First-principles data

Within r2SCAN+U, BiFeB<sub>2</sub>O<sub>6</sub> (space group R-3, no. 148) (remark: without scattering by spins) is found to have an a-axis lattice thermal conductivity κ<sub>lat</sub> at 300 K (r2SCAN+U, phonon BTE) of 5.13 W m-1 K-1, a lattice thermal conductivity along the b axis at 300 K (BTE, r2SCAN+U) of 5.13 W m-1 K-1, a c-axis lattice thermal conductivity at 300 K from the Boltzmann transport equation with r2SCAN+U of 4.37 W m-1 K-1, a largest principal value of the r2SCAN+U BTE lattice thermal conductivity tensor at 300 K of 5.13 W m-1 K-1 and an orientation-averaged κ<sub>ph</sub> at 300 K with all elements monoisotopic (Boltzmann transport, r2SCAN with a Hubbard U correction) of 4.94 W m-1 K-1. Ni3Mo2O8(TeO3) (space group C2/m) was studied in r2SCAN+U (remark: without scattering by spins), where its a-axis lattice thermal conductivity κ<sub>lat</sub> at 300 K (r2SCAN+U, phonon BTE) equals 5.38 W m-1 K-1, its lattice thermal conductivity along the b axis at 300 K (BTE, r2SCAN+U) equals 4.92 W m-1 K-1, its c-axis lattice thermal conductivity at 300 K from the Boltzmann transport equation with r2SCAN+U equals 3.87 W m-1 K-1, its largest principal value of the r2SCAN+U BTE lattice thermal conductivity tensor at 300 K equals 5.54 W m-1 K-1 and its orientation-averaged κ<sub>ph</sub> at 300 K with all elements monoisotopic (Boltzmann transport, r2SCAN with a Hubbard U correction) equals 4.82 W m-1 K-1. lithium nickel manganese oxide (Li<sub>2</sub>NiMn<sub>3</sub>O<sub>8</sub>) (space group R-3m, no. 166) was studied in r2SCAN+U (remark: without scattering by spins), where its a-axis lattice thermal conductivity κ<sub>lat</sub> at 300 K (r2SCAN+U, phonon BTE) equals 31.71 W m-1 K-1, its lattice thermal conductivity along the b axis at 300 K (BTE, r2SCAN+U) equals 31.71 W m-1 K-1, its c-axis lattice thermal conductivity at 300 K from the Boltzmann transport equation with r2SCAN+U equals 22.54 W m-1 K-1, its largest principal value of the r2SCAN+U BTE lattice thermal conductivity tensor at 300 K equals 31.71 W m-1 K-1 and its orientation-averaged κ<sub>ph</sub> at 300 K with all elements monoisotopic (Boltzmann transport, r2SCAN with a Hubbard U correction) equals 29.23 W m-1 K-1. Within r2SCAN+U, lithium manganese oxide (Li<sub>4</sub>Mn<sub>3</sub>O<sub>8</sub>) (space group R-3m, no. 166) (remark: without scattering by spins) is found to have an a-axis lattice thermal conductivity κ<sub>lat</sub> at 300 K (r2SCAN+U, phonon BTE) of 16.74 W m-1 K-1, a lattice thermal conductivity along the b axis at 300 K (BTE, r2SCAN+U) of 16.74 W m-1 K-1, a c-axis lattice thermal conductivity at 300 K from the Boltzmann transport equation with r2SCAN+U of 5.66 W m-1 K-1, a largest principal value of the r2SCAN+U BTE lattice thermal conductivity tensor at 300 K of 16.74 W m-1 K-1 and an orientation-averaged κ<sub>ph</sub> at 300 K with all elements monoisotopic (Boltzmann transport, r2SCAN with a Hubbard U correction) of 13.11 W m-1 K-1. Within r2SCAN+U, dysprosium chromium oxide (Dy<sub>3</sub>CrO<sub>6</sub>) (space group R-3, no. 148) (remark: without scattering by spins) is found to have an a-axis lattice thermal conductivity κ<sub>lat</sub> at 300 K (r2SCAN+U, phonon BTE) of 13.33 W m-1 K-1, a lattice thermal conductivity along the b axis at 300 K (BTE, r2SCAN+U) of 13.33 W m-1 K-1, a c-axis lattice thermal conductivity at 300 K from the Boltzmann transport equation with r2SCAN+U of 10.71 W m-1 K-1, a largest principal value of the r2SCAN+U BTE lattice thermal conductivity tensor at 300 K of 13.33 W m-1 K-1 and an orientation-averaged κ<sub>ph</sub> at 300 K with all elements monoisotopic (Boltzmann transport, r2SCAN with a Hubbard U correction) of 12.50 W m-1 K-1. Within r2SCAN+U, BaFe2O4 (space group Cmc21) (remark: without scattering by spins) is found to have an a-axis lattice thermal conductivity κ<sub>lat</sub> at 300 K (r2SCAN+U, phonon BTE) of 2.24 W m-1 K-1, a lattice thermal conductivity along the b axis at 300 K (BTE, r2SCAN+U) of 2.08 W m-1 K-1, a c-axis lattice thermal conductivity at 300 K from the Boltzmann transport equation with r2SCAN+U of 2.49 W m-1 K-1, a largest principal value of the r2SCAN+U BTE lattice thermal conductivity tensor at 300 K of 2.49 W m-1 K-1 and an orientation-averaged κ<sub>ph</sub> at 300 K with all elements monoisotopic (Boltzmann transport, r2SCAN with a Hubbard U correction) of 2.27 W m-1 K-1. Within r2SCAN+U, NiAs2O4 (space group P42/mbc) (remark: without scattering by spins) is found to have an a-axis lattice thermal conductivity κ<sub>lat</sub> at 300 K (r2SCAN+U, phonon BTE) of 5.37 W m-1 K-1, a lattice thermal conductivity along the b axis at 300 K (BTE, r2SCAN+U) of 5.37 W m-1 K-1, a c-axis lattice thermal conductivity at 300 K from the Boltzmann transport equation with r2SCAN+U of 9.84 W m-1 K-1, a largest principal value of the r2SCAN+U BTE lattice thermal conductivity tensor at 300 K of 9.84 W m-1 K-1 and an orientation-averaged κ<sub>ph</sub> at 300 K with all elements monoisotopic (Boltzmann transport, r2SCAN with a Hubbard U correction) of 6.92 W m-1 K-1. spinel zinc iron oxide was studied in r2SCAN+U (remark: without scattering by spins), where its a-axis lattice thermal conductivity κ<sub>lat</sub> at 300 K (r2SCAN+U, phonon BTE) equals 19.81 W m-1 K-1, its lattice thermal conductivity along the b axis at 300 K (BTE, r2SCAN+U) equals 19.81 W m-1 K-1, its c-axis lattice thermal conductivity at 300 K from the Boltzmann transport equation with r2SCAN+U equals 19.81 W m-1 K-1, its largest principal value of the r2SCAN+U BTE lattice thermal conductivity tensor at 300 K equals 19.81 W m-1 K-1 and its orientation-averaged κ<sub>ph</sub> at 300 K with all elements monoisotopic (Boltzmann transport, r2SCAN with a Hubbard U correction) equals 20.13 W m-1 K-1. As measured, ZnFe2O4 (Fd-3m) has a thermal conductivity of 0.04 W/(cm K) (ceramic, 300 K, sintered at 1300 C, longitudinal heat flow). magnesium iron niobium oxide (Mg<sub>30</sub>FeNbO<sub>32</sub>) (space group P4/mmm, no. 123) was studied in r2SCAN+U (remark: without scattering by spins), where its a-axis lattice thermal conductivity κ<sub>lat</sub> at 300 K (r2SCAN+U, phonon BTE) equals 18.90 W m-1 K-1, its lattice thermal conductivity along the b axis at 300 K (BTE, r2SCAN+U) equals 18.53 W m-1 K-1, its c-axis lattice thermal conductivity at 300 K from the Boltzmann transport equation with r2SCAN+U equals 18.63 W m-1 K-1, its largest principal value of the r2SCAN+U BTE lattice thermal conductivity tensor at 300 K equals 18.90 W m-1 K-1 and its orientation-averaged κ<sub>ph</sub> at 300 K with all elements monoisotopic (Boltzmann transport, r2SCAN with a Hubbard U correction) equals 19.25 W m-1 K-1. ZnTiV(PO4)3 (space group R3c) was studied in r2SCAN+U (remark: without scattering by spins), where its a-axis lattice thermal conductivity κ<sub>lat</sub> at 300 K (r2SCAN+U, phonon BTE) equals 1.74 W m-1 K-1, its lattice thermal conductivity along the b axis at 300 K (BTE, r2SCAN+U) equals 1.81 W m-1 K-1, its c-axis lattice thermal conductivity at 300 K from the Boltzmann transport equation with r2SCAN+U equals 1.73 W m-1 K-1, its largest principal value of the r2SCAN+U BTE lattice thermal conductivity tensor at 300 K equals 1.87 W m-1 K-1 and its orientation-averaged κ<sub>ph</sub> at 300 K with all elements monoisotopic (Boltzmann transport, r2SCAN with a Hubbard U correction) equals 1.80 W m-1 K-1. nickel sulphate (space group Cmcm, no. 63) was studied in r2SCAN+U (remark: without scattering by spins), where its a-axis lattice thermal conductivity κ<sub>lat</sub> at 300 K (r2SCAN+U, phonon BTE) equals 13.15 W m-1 K-1, its lattice thermal conductivity along the b axis at 300 K (BTE, r2SCAN+U) equals 9.55 W m-1 K-1, its c-axis lattice thermal conductivity at 300 K from the Boltzmann transport equation with r2SCAN+U equals 9.43 W m-1 K-1, its largest principal value of the r2SCAN+U BTE lattice thermal conductivity tensor at 300 K equals 13.15 W m-1 K-1 and its orientation-averaged κ<sub>ph</sub> at 300 K with all elements monoisotopic (Boltzmann transport, r2SCAN with a Hubbard U correction) equals 10.91 W m-1 K-1. Within r2SCAN+U, Ni<sub>2</sub>Ge<sub>3</sub>O<sub>8</sub> (space group C2/m, no. 12) (remark: without scattering by spins) is found to have an a-axis lattice thermal conductivity κ<sub>lat</sub> at 300 K (r2SCAN+U, phonon BTE) of 13.69 W m-1 K-1, a lattice thermal conductivity along the b axis at 300 K (BTE, r2SCAN+U) of 18.98 W m-1 K-1, a c-axis lattice thermal conductivity at 300 K from the Boltzmann transport equation with r2SCAN+U of 22.58 W m-1 K-1, a largest principal value of the r2SCAN+U BTE lattice thermal conductivity tensor at 300 K of 22.96 W m-1 K-1 and an orientation-averaged κ<sub>ph</sub> at 300 K with all elements monoisotopic (Boltzmann transport, r2SCAN with a Hubbard U correction) of 18.91 W m-1 K-1. rhodochrosite (manganous carbonate) (space group R-3c, no. 167) was studied in r2SCAN+U (remark: without scattering by spins), where its a-axis lattice thermal conductivity κ<sub>lat</sub> at 300 K (r2SCAN+U, phonon BTE) equals 6.74 W m-1 K-1, its lattice thermal conductivity along the b axis at 300 K (BTE, r2SCAN+U) equals 6.74 W m-1 K-1, its c-axis lattice thermal conductivity at 300 K from the Boltzmann transport equation with r2SCAN+U equals 6.57 W m-1 K-1, its largest principal value of the r2SCAN+U BTE lattice thermal conductivity tensor at 300 K equals 6.74 W m-1 K-1 and its orientation-averaged κ<sub>ph</sub> at 300 K with all elements monoisotopic (Boltzmann transport, r2SCAN with a Hubbard U correction) equals 6.72 W m-1 K-1. Measurements on MnCO3 (R-3c) find a thermal conductivity of 3.85 W/(m K) (polycrystal, 97% dense, 304 K, measured on a machined disk). Within r2SCAN+U, hafnium vanadium oxide (HfVO<sub>4</sub>) (space group C2/m, no. 12) (remark: without scattering by spins) is found to have an a-axis lattice thermal conductivity κ<sub>lat</sub> at 300 K (r2SCAN+U, phonon BTE) of 6.92 W m-1 K-1, a lattice thermal conductivity along the b axis at 300 K (BTE, r2SCAN+U) of 9.80 W m-1 K-1, a c-axis lattice thermal conductivity at 300 K from the Boltzmann transport equation with r2SCAN+U of 6.05 W m-1 K-1, a largest principal value of the r2SCAN+U BTE lattice thermal conductivity tensor at 300 K of 9.80 W m-1 K-1 and an orientation-averaged κ<sub>ph</sub> at 300 K with all elements monoisotopic (Boltzmann transport, r2SCAN with a Hubbard U correction) of 7.48 W m-1 K-1. Within r2SCAN+U, strontium iron uranium oxide (Sr<sub>2</sub>FeUO<sub>6</sub>) (space group P2<sub>1</sub>/c, no. 14) (remark: without scattering by spins) is found to have an a-axis lattice thermal conductivity κ<sub>lat</sub> at 300 K (r2SCAN+U, phonon BTE) of 3.29 W m-1 K-1, a lattice thermal conductivity along the b axis at 300 K (BTE, r2SCAN+U) of 3.19 W m-1 K-1, a c-axis lattice thermal conductivity at 300 K from the Boltzmann transport equation with r2SCAN+U of 3.33 W m-1 K-1, a largest principal value of the r2SCAN+U BTE lattice thermal conductivity tensor at 300 K of 3.52 W m-1 K-1 and an orientation-averaged κ<sub>ph</sub> at 300 K with all elements monoisotopic (Boltzmann transport, r2SCAN with a Hubbard U correction) of 3.32 W m-1 K-1. PtTiO3 (space group P-1) was studied in r2SCAN+U, where its a-axis lattice thermal conductivity κ<sub>lat</sub> at 300 K (r2SCAN+U, phonon BTE) equals 7.26 W m-1 K-1, its lattice thermal conductivity along the b axis at 300 K (BTE, r2SCAN+U) equals 4.85 W m-1 K-1, its c-axis lattice thermal conductivity at 300 K from the Boltzmann transport equation with r2SCAN+U equals 6.40 W m-1 K-1, its largest principal value of the r2SCAN+U BTE lattice thermal conductivity tensor at 300 K equals 8.97 W m-1 K-1, its phonon mean free path at 50% cumulative lattice thermal conductivity at 300 K (BTE, r2SCAN+U) equals 45.4 nm and its orientation-averaged κ<sub>ph</sub> at 300 K with all elements monoisotopic (Boltzmann transport, r2SCAN with a Hubbard U correction) equals 7.33 W m-1 K-1.